Computed values

hexagonal Ca3Ag3As2Sb (P-62m) | PET-OMat-S (machine-learned potential) | bulk modulus 55 GPa
triclinic BaSn2Te3(010) (P-1), d_slab = 14.0 Å | HSE12s | calculated smallest direct gap 1.151 eV
hexagonal TiO (P-62m), Pb_Ti (3-fold site), 1 out of 18 | GFN1-xTB (tight binding) | density of states within about 0.4 eV of the Fermi level 1.562 states/eV per atom
avogadrite (KBF4) (Pnma), (010) face, d_slab = 8.2 Å | DFT-r2SCAN | ionization energy 9.22 eV
Mn2GeO4, thin (010)-oriented layer, approximately 14 Å thick, with Mg on the outermost Mn sites | HISS | largest spin moment on one atom 4.374 μB
orthorhombic Mn4Fe3NiGe4 (Imm2) | SevenNet-0 (machine-learned potential) | volume 12.5 Å³/atom
tetragonal Pt3Cu (P4/mmm) | r2SCAN+SOC | density of states within about 0.2 eV of the Fermi level 1.220 states/eV per atom | mean Fermi velocity 3.273 10⁵ m/s
trigonal Nb2SSeTe2 (P3m1), Se_Te[0] (site 1 of 2), 24-site supercell | DFT (LDA) (remark: doubtful: the cells may differ in a second way, such as a distortion that only some of them made, so their differences needn't come from the stated change) | density of states within about 0.4 eV of the Fermi level 0.678 states/eV per atom
tetragonal V8Sn(101) (I4/mmm), d_slab = 11.5 Å | DFT-r2SCAN | mean distance to the nearest neighbour 2.450 Å | distance between the film's outermost nuclei 10.07 Å | shortest distance between two atoms 2.254 Å
tetragonal CdZn2Se3 (I-4m2), Ag_Cd, 1 out of 5 | r2SCAN+D3(BJ)-ATM | substitution energy 1.97 eV
hexagonal CaMg3Cu3 (P63/m) | DFT-PBEsol | volume 19.1 Å³/atom
triclinic Cs2Rb2Ag3AuS2Se2 (P1) | DFT-r2SCAN (remark: doubtful: two programs disagree under PBEsol) | hole mass (harmonic mean over directions) 0.831 m_e
tetragonal Ba2AlNbO6 (P4/mmm), Al_i[0], 30-site supercell | DFT-r2SCAN | largest shift of a host atom 0.547 Å
monoclinic Ga5As4Sb (Cm), Pb_Ga (site 2 of 5), 1 out of 15 | LAK (remark: doubtful: it includes the strain energy of another functional's geometry) | substitution energy 1.64 eV
orthorhombic V5Ir(100) (Cmmm), d_slab = 6.4 Å | DFT-r2SCAN | mean distance to the nearest neighbour 2.507 Å | distance between the film's outermost nuclei 4.357 Å | shortest distance between two atoms 2.463 Å
rhombohedral Mn2ZnC (R-3m), N_C, 1 out of 7 | DFT-PBEsol (remark: doubtful) | net spin moment of the cell 26.78 μB
Cd2Ge2PBi3 (C2) | DFT-PBEsol | mean distance from Bi to its 4 nearest neighbours 2.820 Å
tetragonal Ti4TaCo5(101) (P4/mmm), d_slab = 11.4 Å | DFT-PBEsol | work function 4.00 eV
Ta6SbAs8P3 (Cm), far pair | r2SCAN+SOC | density of states within about 0.4 eV of the Fermi level 0.132 states/eV per atom
Hf4ZrC2N3 (I4mm), neutral N vacancy (site 3 of 3), 50-atom cell | HISS | density of states within about 0.4 eV of the Fermi level 0.198 states/eV per atom
γ2-Mn5Al8, Ti_Al (next to 8 Al and 3 Mn), 1 out of 16 | PET-OMat-S (machine-learned potential) | substitution energy -0.63 eV
tetragonal TiVC (I-4m2), v_C[0] (next to 4 Ti and 2 V), 30-site supercell | DFT-HSE06 (remark: doubtful: the average over energy may be far from the value at the Fermi level itself, and can even change the other way) | density of states within about 0.4 eV of the Fermi level 0.467 states/eV per atom
Sc4Si3 (I-43d), neutral Si vacancy, 28-atom cell, Si-rich | DFT-r2SCAN | formation energy 2.63 eV
monoclinic LaVO4, P_O (site 2 of 4), 1 out of 16 | DFT (LDA) | net spin moment of the cell 1 μB | largest spin moment on one atom 0.673 μB
orthorhombic Sc2TaNbO8 (Immm) | MS-PBEl | calculated band gap 2.52 eV
IrSb (P63/mmc), (11-20) surface, 12.0 Å film | optPBE-vdW | work function 5.00 eV
tetragonal AgCd2AlO4(100) (I-42m), d_slab = 7.6 Å | DFT-HSE06 | calculated band gap 1.60 eV
hexagonal Ti4BiN2S(11-20) (P-6m2), d_slab = 8.0 Å | DFT-r2SCAN | surface energy 1.42 J/m2
orthorhombic In3GaAs4 (Pmm2), V_Ga[0], 32-site supercell | r2SCAN+D3(BJ)-ATM | calculated widest gap near the Fermi level 0.390 eV | calculated gap between filled and empty levels 0.000 eV; vs measured: undoped In0.75Ga0.25As (alloy, F-43m): band gap 0.57 eV (12 K, band-to-band photoluminescence peak)
ilmenite CdSnO3 (R-3), Te_Sn, 1 out of 8 | DFT-r2SCAN | calculated widest gap near the Fermi level 1.058 eV | calculated gap between filled and empty levels 1.058 eV; vs measured: undoped CdSnO3 (ilmenite, R-3): band gap 3.07 eV
orthorhombic Rb2ZnGe (Cmcm), Rb_i[0], 32 atoms per supercell, pure elements as reference | DFT-PBEsol | formation energy 1.78 eV
tetragonal Ga2GeBi (I-42d), Ar_i[0], 32-site supercell | DFT-PBEsol | largest shift of a host atom 2.309 Å